DFT results

crystal & symmetry & system & method & remark & result & experiment \\
\hline
α-GeSe & - & two-dimensional crystal, 3-layer stack & DFT-PBE & - & E_vac − E_CBM 3.6 eV & GeSe (Pnma): electron affinity 4.27 eV (ionisation energy less the band gap) \\
TaWMoAsP₂ & No. 8 & - & SevenNet-l3i5 (machine-learned potential) & - & formation energy -0.5 eV per atom & - \\
Be₃Cu & No. 12 & neutral vacancy on the beryllium sublattice (site 2 of 3), 24-atom simulation cell, Cu-rich chemical potentials & LAK & doubtful: it includes the strain energy of another functional's geometry & formation energy E_f 0.8 eV & - \\
InAlPAs & R3m & neutral As interstitial, 32-atom cell & DFT-PBE & - & theoretical E_LUMO − E_HOMO 0.000 eV & - \\